Within DFT-r2SCAN, Y5GaSe4 (I4/m) (remark: metallic, and in good metals electrons carry most of the heat) is found to have an electron thermal conductivity k_e at 300 K (WF law) of 26 W/mK, a Pugh's ratio B/G of 1.58, a longitudinal sound velocity of 4.96 km s⁻¹, a transverse speed of sound of 2.91 km s⁻¹, a mean acoustic wave velocity of 3.22 km s⁻¹, a Debye temperature θ_D of 331 K and an amorphous limit of the lattice thermal conductivity of 0.71 W/mK.
orthorhombic HfPd (Cmcm) was studied in DFT-r2SCAN (remark: metallic, and in good metals electrons carry most of the heat), where its electron thermal conductivity k_e at 300 K (WF law) equals 20 W/mK, its Pugh's ratio B/G equals 4.66, its longitudinal sound velocity equals 4.00 km s⁻¹, its transverse speed of sound equals 1.64 km s⁻¹, its mean acoustic wave velocity equals 1.85 km s⁻¹, its Debye temperature θ_D equals 209 K and its amorphous limit of the lattice thermal conductivity equals 0.58 W/mK.
rhombohedral RhCu₅ (R32) was studied in DFT-r2SCAN (remark: metallic, and in good metals electrons carry most of the heat), where its electron thermal conductivity k_e at 300 K (WF law) equals 110 W/mK, its Pugh's ratio B/G equals 3.22, its longitudinal sound velocity equals 5.08 km s⁻¹, its transverse speed of sound equals 2.38 km s⁻¹, its mean acoustic wave velocity equals 2.68 km s⁻¹, its Debye temperature θ_D equals 349 K and its amorphous limit of the lattice thermal conductivity equals 1.0 W/mK.
Within DFT-r2SCAN, orthorhombic CaYAg₂Ga₄ (Amm2) (remark: metallic, and in good metals electrons carry most of the heat) is found to have an electron thermal conductivity k_e at 300 K (WF law) of 30 W/mK, a Pugh's ratio B/G of 1.59, a longitudinal sound velocity of 4.57 km s⁻¹, a transverse speed of sound of 2.67 km s⁻¹, a mean acoustic wave velocity of 2.97 km s⁻¹, a Debye temperature θ_D of 327 K and an amorphous limit of the lattice thermal conductivity of 0.76 W/mK.
Within DFT-r2SCAN, Ru2FeSi (Fm-3m) (remark: metallic, and in good metals electrons carry most of the heat) is found to have an electronic contribution to the thermal conductivity (WF law, PBEsol, 300 K) of 39 W/mK, a Pugh's ratio B/G of 1.97, a longitudinal sound velocity of 6.95 km s⁻¹, a transverse speed of sound of 3.82 km s⁻¹, a mean acoustic wave velocity of 4.26 km s⁻¹, a Debye temperature θ_D of 545 K and an amorphous limit of the lattice thermal conductivity of 1.5 W/mK.
tetragonal ZrNb₂W (P4/mmm) was studied in DFT-r2SCAN (remark: metallic, and in good metals electrons carry most of the heat), where its electronic contribution to the thermal conductivity (WF law, PBEsol, 300 K) equals 27 W/mK, its Pugh's ratio B/G equals 7.24, its longitudinal sound velocity equals 4.26 km s⁻¹, its transverse speed of sound equals 1.46 km s⁻¹, its mean acoustic wave velocity equals 1.66 km s⁻¹, its Debye temperature θ_D equals 186 K and its amorphous limit of the lattice thermal conductivity equals 0.57 W/mK.
tetragonal LaRhGa₅ (P4/mmm) was studied in DFT-r2SCAN (remark: metallic, and in good metals electrons carry most of the heat), where its electronic contribution to the thermal conductivity (WF law, PBEsol, 300 K) equals 39 W/mK, its Pugh's ratio B/G equals 1.63, its longitudinal sound velocity equals 4.66 km s⁻¹, its transverse speed of sound equals 2.71 km s⁻¹, its mean acoustic wave velocity equals 3.01 km s⁻¹, its Debye temperature θ_D equals 333 K and its amorphous limit of the lattice thermal conductivity equals 0.78 W/mK.
Within DFT-r2SCAN, hexagonal TbRhSn (P-62m) (remark: metallic, and in good metals electrons carry most of the heat) is found to have an electron thermal conductivity k_e at 300 K (WF law) of 11 W/mK, a Pugh's ratio B/G of 2.86, a longitudinal sound velocity of 4.13 km s⁻¹, a transverse speed of sound of 2.02 km s⁻¹, a mean acoustic wave velocity of 2.26 km s⁻¹, a Debye temperature θ_D of 244 K and an amorphous limit of the lattice thermal conductivity of 0.60 W/mK.
tetragonal W₄Mo₃ (I4/mmm) was studied in DFT-r2SCAN (remark: metallic, and in good metals electrons carry most of the heat), where its electron thermal conductivity k_e at 300 K (WF law) equals 120 W/mK, its Pugh's ratio B/G equals 2.04, its longitudinal sound velocity equals 5.68 km s⁻¹, its transverse speed of sound equals 3.09 km s⁻¹, its mean acoustic wave velocity equals 3.45 km s⁻¹, its Debye temperature θ_D equals 409 K and its amorphous limit of the lattice thermal conductivity equals 1.0 W/mK.
Within DFT-r2SCAN, HoIrSn (P-62m) (remark: metallic, and in good metals electrons carry most of the heat) is found to have an electron thermal conductivity k_e at 300 K (WF law) of 13 W/mK, a Pugh's ratio B/G of 2.85, a longitudinal sound velocity of 3.92 km s⁻¹, a transverse speed of sound of 1.92 km s⁻¹, a mean acoustic wave velocity of 2.15 km s⁻¹, a Debye temperature θ_D of 233 K and an amorphous limit of the lattice thermal conductivity of 0.57 W/mK.
Zr4SiC2 (Cmcm) was studied in DFT-r2SCAN (remark: metallic, and in good metals electrons carry most of the heat), where its electron thermal conductivity k_e at 300 K (WF law) equals 16 W/mK, its Pugh's ratio B/G equals 1.64, its longitudinal sound velocity equals 7.07 km s⁻¹, its transverse speed of sound equals 4.10 km s⁻¹, its mean acoustic wave velocity equals 4.55 km s⁻¹, its Debye temperature θ_D equals 535 K and its amorphous limit of the lattice thermal conductivity equals 1.3 W/mK.
Within r²SCAN+rVV10, orthorhombic RhBi₃ (Pnma) (remark: metallic, and in good metals electrons carry most of the heat) is found to have a κ_e at 300 K (Wiedemann–Franz, r2SCAN) of 8.5 W/mK, a Pugh's ratio B/G of 2.77, a longitudinal sound velocity of 2.55 km s⁻¹, a transverse speed of sound of 1.26 km s⁻¹, a mean acoustic wave velocity of 1.41 km s⁻¹, a Debye temperature θ_D of 140 K and an amorphous limit of the lattice thermal conductivity of 0.31 W/mK.
LaAg2Au4 (I4/mmm) was studied in DFT-r2SCAN (remark: metallic, and in good metals electrons carry most of the heat), where its electron thermal conductivity k_e at 300 K (WF law) equals 28 W/mK, its Pugh's ratio B/G equals 4.22, its longitudinal sound velocity equals 3.24 km s⁻¹, its transverse speed of sound equals 1.38 km s⁻¹, its mean acoustic wave velocity equals 1.56 km s⁻¹, its Debye temperature θ_D equals 170 K and its amorphous limit of the lattice thermal conductivity equals 0.45 W/mK.
Within DFT-r2SCAN, hexagonal Sc₂WB₆ (P6/mmm) (remark: metallic, and in good metals electrons carry most of the heat) is found to have an electron thermal conductivity k_e at 300 K (WF law) of 57 W/mK, a Pugh's ratio B/G of 1.01, a longitudinal sound velocity of 9.19 km s⁻¹, a transverse speed of sound of 6.00 km s⁻¹, a mean acoustic wave velocity of 6.58 km s⁻¹, a Debye temperature θ_D of 932 K and an amorphous limit of the lattice thermal conductivity of 2.7 W/mK.
trigonal BaMgZn₂Al₂ (P-3m1) was studied in DFT-r2SCAN (remark: metallic, and in good metals electrons carry most of the heat), where its electron thermal conductivity k_e at 300 K (WF law) equals 24 W/mK, its Pugh's ratio B/G equals 1.79, its longitudinal sound velocity equals 4.58 km s⁻¹, its transverse speed of sound equals 2.59 km s⁻¹, its mean acoustic wave velocity equals 2.88 km s⁻¹, its Debye temperature θ_D equals 302 K and its amorphous limit of the lattice thermal conductivity equals 0.67 W/mK.
Within DFT-r2SCAN, orthorhombic CaZnGa₂ (Cmcm) (remark: metallic, and in good metals electrons carry most of the heat) is found to have an electron thermal conductivity k_e at 300 K (WF law) of 25 W/mK, a Pugh's ratio B/G of 1.98, a longitudinal sound velocity of 4.31 km s⁻¹, a transverse speed of sound of 2.37 km s⁻¹, a mean acoustic wave velocity of 2.64 km s⁻¹, a Debye temperature θ_D of 293 K and an amorphous limit of the lattice thermal conductivity of 0.70 W/mK.
Within DFT-r2SCAN, Heusler LiNi₂Sn (remark: metallic, and in good metals electrons carry most of the heat) is found to have an electron thermal conductivity k_e at 300 K (WF law) of 79 W/mK, a Pugh's ratio B/G of 4.08, a longitudinal sound velocity of 4.62 km s⁻¹, a transverse speed of sound of 1.98 km s⁻¹, a mean acoustic wave velocity of 2.24 km s⁻¹, a Debye temperature θ_D of 283 K and an amorphous limit of the lattice thermal conductivity of 0.86 W/mK.
CaBi2 (Cmcm) was studied in r²SCAN+rVV10 (remark: metallic, and in good metals electrons carry most of the heat), where its PBEsol+SOC carrier thermal conductivity LσT at 300 K equals 13 W/mK, its Pugh's ratio B/G equals 2.15, its longitudinal sound velocity equals 2.88 km s⁻¹, its transverse speed of sound equals 1.54 km s⁻¹, its mean acoustic wave velocity equals 1.72 km s⁻¹, its Debye temperature θ_D equals 164 K and its amorphous limit of the lattice thermal conductivity equals 0.34 W/mK. In the lab, CaBi2 (Cmcm) shows a Debye temperature of 157 K (orthorhombic ZrSi2 type, single crystal, calorimetric, low-temperature specific heat in 500 Oe).
orthorhombic Y₂Ni₂Sn (Immm) was studied in DFT-r2SCAN (remark: metallic, and in good metals electrons carry most of the heat), where its electron thermal conductivity k_e at 300 K (WF law) equals 20 W/mK, its Pugh's ratio B/G equals 2.85, its longitudinal sound velocity equals 4.52 km s⁻¹, its transverse speed of sound equals 2.21 km s⁻¹, its mean acoustic wave velocity equals 2.48 km s⁻¹, its Debye temperature θ_D equals 273 K and its amorphous limit of the lattice thermal conductivity equals 0.68 W/mK.
tetragonal SrTiIr (P4/nmm) was studied in DFT-r2SCAN (remark: metallic, and in good metals electrons carry most of the heat), where its electron thermal conductivity k_e at 300 K (WF law) equals 8.1 W/mK, its Pugh's ratio B/G equals 2.84, its longitudinal sound velocity equals 2.54 km s⁻¹, its transverse speed of sound equals 1.24 km s⁻¹, its mean acoustic wave velocity equals 1.39 km s⁻¹, its Debye temperature θ_D equals 140 K and its amorphous limit of the lattice thermal conductivity equals 0.32 W/mK.
Within DFT-r2SCAN, tetragonal Cu₇Ag (P4/mmm) (remark: metallic, and in good metals electrons carry most of the heat) is found to have an electron thermal conductivity k_e at 300 K (WF law) of 340 W/mK, a Pugh's ratio B/G of 3.05, a longitudinal sound velocity of 4.82 km s⁻¹, a transverse speed of sound of 2.30 km s⁻¹, a mean acoustic wave velocity of 2.59 km s⁻¹, a Debye temperature θ_D of 335 K and an amorphous limit of the lattice thermal conductivity of 0.99 W/mK.
Within DFT-r2SCAN, hexagonal SrGa₂ (P6/mmm) (remark: metallic, and in good metals electrons carry most of the heat) is found to have an electron thermal conductivity k_e at 300 K (WF law) of 27 W/mK, a Pugh's ratio B/G of 1.29, a longitudinal sound velocity of 4.44 km s⁻¹, a transverse speed of sound of 2.74 km s⁻¹, a mean acoustic wave velocity of 3.02 km s⁻¹, a Debye temperature θ_D of 305 K and an amorphous limit of the lattice thermal conductivity of 0.63 W/mK.
L11 PdPt (R-3m) was studied in DFT-r2SCAN (remark: metallic, and in good metals electrons carry most of the heat), where its electron thermal conductivity k_e at 300 K (WF law) equals 75 W/mK, its Pugh's ratio B/G equals 3.88, its longitudinal sound velocity equals 4.32 km s⁻¹, its transverse speed of sound equals 1.89 km s⁻¹, its mean acoustic wave velocity equals 2.13 km s⁻¹, its Debye temperature θ_D equals 257 K and its amorphous limit of the lattice thermal conductivity equals 0.74 W/mK.
Ca3AgAl3Sn2 (P-62m) was studied in DFT-r2SCAN (remark: metallic, and in good metals electrons carry most of the heat), where its electron thermal conductivity k_e at 300 K (WF law) equals 22 W/mK, its Pugh's ratio B/G equals 1.35, its longitudinal sound velocity equals 5.09 km s⁻¹, its transverse speed of sound equals 3.11 km s⁻¹, its mean acoustic wave velocity equals 3.43 km s⁻¹, its Debye temperature θ_D equals 357 K and its amorphous limit of the lattice thermal conductivity equals 0.77 W/mK.